{"compound": "GaLa2Pd4Pt2", "space_group": "C2/m, no. 12", "method": "PBEsol", "mean atomic volume [Å³ per atom]": 19}
{"compound": "PbS5Zn4", "space_group": "I-4m2, no. 119", "method": "r²SCAN", "mean atomic volume [Å³ per atom]": 22}
{"compound": "AuC2CuHf4", "space_group": "P-6m2, no. 187", "method": "MACE-MPA-0 (machine-learned potential)", "mean atomic volume [Å³ per atom]": 16}
{"compound": "C2H5N3O3", "space_group": "Cc, no. 9", "system": "at 1 GPa", "method": "r²SCAN+rVV10", "mean atomic volume [Å³ per atom]": 8, "measured": "C2H5N3O3 (Cc) at ambient pressure: volume = 8.42 Å³/atom (77 K, diffraction)"}
{"compound": "La4O10PbSn", "space_group": "P2/m, no. 10", "method": "r²SCAN+rVV10", "mean atomic volume [Å³ per atom]": 14}
{"compound": "CuMnO2", "space_group": "P-1, no. 2", "system": "-0.5% uniaxial strain along [100]", "method": "r²SCAN", "mean atomic volume [Å³ per atom]": 11, "measured": "unstrained CuMnO2 (C2/m): volume = 11.38 Å³/atom (diffraction)"}
{"compound": "AuTa4", "space_group": "I4/m, no. 87", "method": "EAM (force field)", "remark": "doubtful: it relaxed to a cell whose proportions differ from the given one's by over 8%", "mean atomic volume [Å³ per atom]": 18}
{"compound": "NbPdSi", "space_group": "Pnma", "system": "+1% uniaxial strain along [100]", "method": "PBEsol", "mean atomic volume [Å³ per atom]": 15}